First-principles data

| Formula | Space group | System | Method | Remark | Result | experiment |
|---|---|---|---|---|---|---|
| C5N4 | R3c | - | HSE06+D3(BJ) | - | calculated bandgap energy 7.48 eV | - |
| cubic PtTa3N | #221 | - | DFT (PBEsol) | - | lowest zone-centre optic mode frequency (negative when imaginary) 89.59 cm⁻¹ | - |
| tetragonal FeRh2Hf | #123 | - | SCAN | not the ground state | net spin moment 0.95 μB per atom | - |
| rhombohedral AgInSe2 (silver indium selenide) | #166 | -0.75% [1-100] uniaxial strain | PET-OMAD-S (machine-learned potential) | without LO-TO splitting | highest phonon wavenumber at q = 0 (without LO–TO splitting) 159 cm⁻¹ | unstrained AgInSe2 (I-42d): highest zone-centre phonon 219 cm⁻¹ (single crystal, polarised far-infrared reflectivity at room temperature) |
| orthorhombic AlGaIn2As4 | #25 | - | DFT (r2SCAN) | - | unit cell dimension a 4.156 angstrom; lattice constant b 4.161 angstrom; lattice parameter c 11.81 angstrom; D_calc 5.090 g/cm³; average nearest-neighbor distance ⟨dNN⟩ 2.531 angstrom | - |
| trigonal AlB5N6 | #156 | (0001)-plane biaxial strain: +0.75% | hybrid DFT (HSE06) | - | calculated smallest valence-to-conduction band gap at the same k-point 6.550 eV | - |
| monoclinic CdAgI3 | #12 | - | HSE06+D3(BJ) | - | calculated smallest valence-to-conduction band gap at the same k-point 2.813 eV | - |
| monoclinic Al2Au2SeS3 | #6 | - | rVV10 | - | formation energy from the elements -0.73 eV per atom | - |
| tetragonal SrNa2SiO4 | #121 | - | AM05 | - | V/N 13.3 A^3/atom | - |
| trigonal Sr2CN2F2 | #164 | -0.5% [1-100] uniaxial strain | DFT (PBEsol) | - | lowest zone-centre optic mode frequency (negative when imaginary) 70.44 cm⁻¹ | - |
| triclinic Zr2Hf4Mg3 | #2 | pressure: 2 GPa | PET-MAD-S 1.6 (machine-learned potential) | - | lowest zone-centre optic mode frequency (negative when imaginary) 75.06 cm⁻¹ | - |
| orthorhombic BaSi (barium monosilicide) | #63 | - | WC | doubtful | Fermi velocity averaged over the Fermi surface 3.207 10⁵ m/s | - |
| half-Heusler titanium cobalt antimonide | - | -2% [110] uniaxial strain | PET-OMAD-S (machine-learned potential) | - | V/N 16.3 A^3/atom | - |
| trigonal AlIn5P4As2 | #156 | - | DFT (PBEsol) | - | V/N 25.7 A^3/atom | - |
| cubic AlRu2Si | #225 | - | SevenNet-l3i5 (machine-learned potential) | without LO-TO splitting | highest phonon wavenumber at q = 0 (without LO–TO splitting) 317 cm⁻¹ | - |
| orthorhombic TiCs2Se3 | #63 | same cell size and shape as Cs2ZrSe3 | DFT (r2SCAN) | - | calculated smallest valence-to-conduction band gap at the same k-point 1.483 eV | - |